Calculated properties

According to r2SCAN+rVV10, the orthorhombic ErCsSiS4(001) surface (P212121, No. 19) (outermost layer Cs, subsurface S, from the bulk band edges) (remark: 4f levels left out) has a valence band maximum below the vacuum level of 3.88 eV.
According to r2SCAN+rVV10, the monoclinic Sb2AsSe2(10-1) surface (C2/m, No. 12) (outermost layer Sb, subsurface Se and As, from the bulk band edges) has a valence band maximum below the vacuum level of 4.16 eV.
At the HSE06 hybrid DFT level, the rhombohedral AgNO3(11-20) surface (R3c, No. 161) (outermost layer O, subsurface O and O, from the bulk band edges) shows a valence band maximum below the vacuum level of 7.82 eV.
At the r2SCAN+rVV10 level, the monoclinic BaAs2(010) surface (Pc, No. 7) (outermost layer a half-occupied layer of Ba, subsurface As, from the bulk band edges) shows a valence band maximum below the vacuum level of 2.87 eV.
At the r2SCAN+U+rVV10 level, the triclinic C14H28CoN2O12(101) surface (P-1, No. 2) (outermost layer H2N (out of H5NO2), subsurface 2 C (out of C2O), 2 C (out of C2H), 2 H (out of 3 H) and C, from the bulk band edges) shows a valence band maximum below the vacuum level of 5.83 eV.
At the HSE06 hybrid DFT level, the tetragonal InAg2BS4(110) surface (I-4, No. 82) (outermost layer AgBS2, subsurface S, from the bulk band edges) shows a valence band maximum below the vacuum level of 6.45 eV.
According to HSE06 hybrid DFT, the tetragonal Nb2NiO6(001) surface (P42/mnm, No. 136) (outermost layer a half-occupied layer of NiO2, subsurface NbO2, from the bulk band edges) has a valence band maximum below the vacuum level of 7.04 eV.
At the r2SCAN meta-GGA level, the tetragonal Cu2Bi2O2TeSe(101) surface (P4mm, No. 99) (outermost layer Bi, subsurface O, from the bulk band edges) shows a valence band maximum below the vacuum level of 3.75 eV.
According to HSE06 hybrid DFT, the monoclinic PdGeSeS2(100) surface (C2/m, No. 12) (outermost layer S, subsurface S and Pd, from the bulk band edges) has a valence band maximum below the vacuum level of 6.48 eV.
According to HSE06 hybrid DFT, the monoclinic FeCa2N2(20-1) surface (C2/m, No. 12) (outermost layer Ca, subsurface CaN2, from the bulk band edges) has a valence band maximum below the vacuum level of 2.66 eV.
According to r2SCAN+U, the fluorite-type CoF2(110) surface (outermost layer CoF2, subsurface CoF2, from the bulk band edges) has a valence band maximum below the vacuum level of 6.95 eV.
According to HSE06 hybrid DFT, the tetragonal AlHg2AgTe4(110) surface (I-42m, No. 121) (outermost layer AgAlTe2, subsurface Te, from the bulk band edges) has a valence band maximum below the vacuum level of 5.47 eV.
At the HSE06 hybrid DFT level, the orthorhombic Hg2MgSe3(100) surface (Imm2, No. 44) (outermost layer Hg2MgSe3, subsurface Hg2MgSe3, from the bulk band edges) shows a valence band maximum below the vacuum level of 6.08 eV.
According to r2SCAN+rVV10, the (-111) surface of C4H14Br4N2Pb (P-1) (ending in Br over HBr, from the bulk band edges) has a valence band maximum below the vacuum level of 6.05 eV.
According to HSE06 hybrid DFT, the monoclinic RhLa2SrO6(001) surface (P21/c, No. 14) (outermost layer O, subsurface 2 La, from the bulk band edges) has a valence band maximum below the vacuum level of 4.21 eV.
At the HSE06 hybrid DFT level, the rhombohedral WLa6O12(21-34) surface (R-3, No. 148) (outermost layer 2 O, subsurface La6WO8, from the bulk band edges) shows a valence band maximum below the vacuum level of 5.73 eV.
At the HSE06 hybrid DFT level, the orthorhombic V2MgO6(100) surface (Amm2, No. 38) (outermost layer a half-occupied layer of VO, subsurface 2 O, from the bulk band edges) shows a valence band maximum below the vacuum level of 9.15 eV.
According to r2SCAN meta-GGA, the (101) surface of K2AlF5 (P4/mmm) (ending in half a plane of KF over 2 F, from the bulk band edges) has a valence band maximum below the vacuum level of 7.82 eV.
At the r2SCAN+rVV10 level, the monoclinic In2Te5(20-1) surface (C2/m, No. 12) (outermost layer Te, subsurface Te and In, from the bulk band edges) shows a valence band maximum below the vacuum level of 5.07 eV.
At the r2SCAN meta-GGA level, the orthorhombic Zn2CsHP2O8(111) surface (Cmce, No. 64) (outermost layer a half-occupied layer of Cs, subsurface 2 O, from the bulk band edges) shows a valence band maximum below the vacuum level of 6.50 eV.
At the r2SCAN+rVV10 level, the rhombohedral YI3(0001) surface (R-3, No. 148) (outermost layer 3 I, subsurface 2 Y, from the bulk band edges) shows a valence band maximum below the vacuum level of 6.66 eV.
According to r2SCAN meta-GGA, the (100) surface of zinc-blende AlP (F-43m) (ending in half a plane of Al over P, from the bulk band edges) has a valence band maximum below the vacuum level of 5.72 eV.
At the HSE06 hybrid DFT level, the orthorhombic CrNiO4(011) surface (Cmcm, No. 63) (outermost layer 4 O, subsurface Cr, from the bulk band edges) shows a valence band maximum below the vacuum level of 8.71 eV.
At the r2SCAN meta-GGA level, the orthorhombic Ga4CaBaO8(010) surface (Imm2, No. 44) (outermost layer Ga2O3, subsurface Ga2O3, from the bulk band edges) shows a valence band maximum below the vacuum level of 7.05 eV.
At the r2SCAN meta-GGA level, the tetragonal HgK2O2(001) surface (I4/mmm, No. 139) (outermost layer K, subsurface O, from the bulk band edges) shows a valence band maximum below the vacuum level of 3.17 eV.
According to HSE06 hybrid DFT, the orthorhombic NbSr2O3N(100) surface (Cmcm, No. 63) (outermost layer O, subsurface Sr, from the bulk band edges) has a valence band maximum below the vacuum level of 3.40 eV.
At the r2SCAN+rVV10 level, the trigonal Al3DyCl12(10-12) surface (P3112, No. 151) (outermost layer Cl, subsurface Cl and 2 Cl, from the bulk band edges) (remark: 4f levels left out) shows a valence band maximum below the vacuum level of 8.24 eV.
According to r2SCAN meta-GGA, the (001) surface of stannite CuZn2GaSe4 (I-42m) (ending in half a plane of Zn over 2 Se, from the bulk band edges) has a valence band maximum below the vacuum level of 4.97 eV.
According to r2SCAN meta-GGA, the orthorhombic Ag5SbS4(110) surface (Cmc21, No. 36) (outermost layer a half-occupied layer of Ag, subsurface a half-occupied layer of S, a half-occupied layer of S, a half-occupied layer of Ag and Ag, from the bulk band edges) has a valence band maximum below the vacuum level of 5.74 eV.
At the HSE06 hybrid DFT level, the cubic Zn2Ge3O8(210) surface (P4332, No. 212) (outermost layer O (out of 4 O), subsurface O, a half-occupied layer of Zn, Ge2O3, 3 O (out of 4 O) and 2 Zn, from the bulk band edges) shows a valence band maximum below the vacuum level of 9.00 eV.
At the HSE06 hybrid DFT level, the triclinic Au2Sb3Xe2F19(11-1) surface (P-1, No. 2) (outermost layer F, subsurface F and F, from the bulk band edges) shows a valence band maximum below the vacuum level of 8.70 eV.
At the HSE06 hybrid DFT level, the (10-11) surface of CaZn2P2 (P-3m1) (ending in Zn over P, from the bulk band edges) shows a valence band maximum below the vacuum level of 4.13 eV. When CaZn2P2 (P-3m1) is measured, the ionisation energy is 5 eV (powder, photoelectron yield spectroscopy).